Simulation summary

Compound; Symmetry; measured; Functional; Result
Sr2AtIF2; P4mm; -; r2SCAN+rVV10; "binding energy EB of the indirect exciton screened by both electronic and ionic polarisation 0.1256 eV; EB of the lowest-lying exciton with ionic screening included 0.1256 eV; phonon-screened radius of the lowest exciton 9.4 Å; relative lowering of the ground-state exciton binding energy by lattice polarization 47 %; phonon energy at which the cumulative ionic screening reaches 90% of its total 43 meV"
yttrium cyanamide; #12; -; r²SCAN; volume per atom 16 Å^3/atom
CaTe3; #152; -; r²SCAN; net magnetization 0.0 μB per atom
IrPtBe3; #107; -; r2SCAN+rVV10; net magnetization 0.0 μB per atom
Li6Hg; #148; -; r²SCAN; net magnetization 0.0 μB per atom
SbCO2I3; P4/mmm; -; r2SCAN+rVV10; "density 4.22 g cm⁻³; energy above the lowest-energy combination of other phases 138 meV atom⁻¹; cohesive energy 3.60 eV/atom; DOS at EF 0.00 per eV per atom"
GaAlO3; #148; GaAlO3 (alloy, R-3c): band gap 6.45 eV (film, XPS energy-loss onset); HSE06; calculated bandgap energy 6.0 eV
beta-V2O5; P21/m; -; r2SCAN+rVV10; "lowest directional κL at 300 K (r2SCAN, phonon BTE) 2.19 W m-1 K-1; off-diagonal share of the lattice thermal conductivity at 300 K from r2SCAN Boltzmann transport 7 %; mode-averaged phonon linewidth normalized by frequency at 300 K in r2SCAN with van der Waals corrections 2.3 %; lattice thermal conductivity anisotropy κ_max/κ_min at 300 K (dispersion-corrected r2SCAN) 5.3; phonon MFP at 50% of cumulative κL at 300 K from the Boltzmann transport equation with r2SCAN 18.6 nm; average LTC at 300 K excluding isotope scattering, from r2SCAN Boltzmann transport calculations 6.87 W m-1 K-1"
CaY4Si3; #162; -; r²SCAN; net magnetization 0.0 μB per atom
CsIF2; #12; -; r2SCAN+rVV10; net magnetization 0.0 μB per atom
ScZr2O5Br; #59; -; r2SCAN+D4; net magnetization 0.0 μB per atom
BaBeGeO4; #82; -; HSE06; calculated minimum direct band gap 5.93 eV